{"compound": "full-Heusler FeCo2Ge", "system": "-3% biaxial strain in the (110) plane, other dimensions held", "method": "PBEsol", "remark": "doubtful: the average over energy may be far from the value at the Fermi level itself, and can even change the other way", "DOS within ~0.2 eV of EF [states/eV per atom]": 1.175}
{"compound": "Zr2TaMn3", "space_group": "P4/mmm", "system": "-0.8% uniaxial strain along [001]", "method": "r²SCAN", "DOS within ~0.2 eV of EF [states/eV per atom]": 1.158, "largest local spin magnetic moment μ_spin [μB]": 2.938}
{"compound": "PdPtNi2Si4", "space_group": "P1", "method": "MACE-MPA-0 (machine-learned potential)", "atomic volume [A^3/atom]": 14}
{"compound": "Ti5Pt", "space_group": "Cmmm", "system": "+3% uniaxial strain along [010]", "method": "PBEsol", "DOS within ~0.2 eV of EF [states/eV per atom]": 1.244, "strain energy per atom [meV/atom]": 4.469, "tension-positive uniaxial stress [GPa]": 3.702}
{"compound": "SnTiO3", "space_group": "Amm2", "method": "r²SCAN", "formation energy [eV per atom]": -2.5}
{"compound": "CoPt3", "space_group": "P4/nmm", "method": "r²SCAN-L", "magnetic moment [μB/atom]": 0.6, "observed": "Co0.25Pt0.75 (Pm-3m): saturation moment per atom 0.7 μB"}
{"compound": "Sc2Ti3N4", "space_group": "P-3m1", "method": "SCAN", "DOS within ~0.2 eV of EF [states/eV per atom]": 0.417}
{"compound": "Ca2MnO3", "space_group": "Immm", "method": "LMBJ", "largest local spin magnetic moment μ_spin [μB]": 4.512}
{"compound": "GdCo2Ge2", "space_group": "I4/mmm", "method": "PBEsol+U", "remark": "not the ground state", "magnetic moment [μB/atom]": 1.4}
{"compound": "Ca4SbAsBr2", "space_group": "I-4m2", "method": "LAK", "hole effective mass mh* harmonically averaged over directions [m0]": 0.663}
{"compound": "C18H12N4", "space_group": "P-1", "system": "at 2 GPa", "method": "SCC-DFTB+LJ (tight binding)", "remark": "doubtful", "hole effective mass mh* harmonically averaged over directions [m0]": 1.658}
{"compound": "CuCoCl3I", "space_group": "P1", "method": "PBEsol", "formation energy [eV per atom]": -0.5}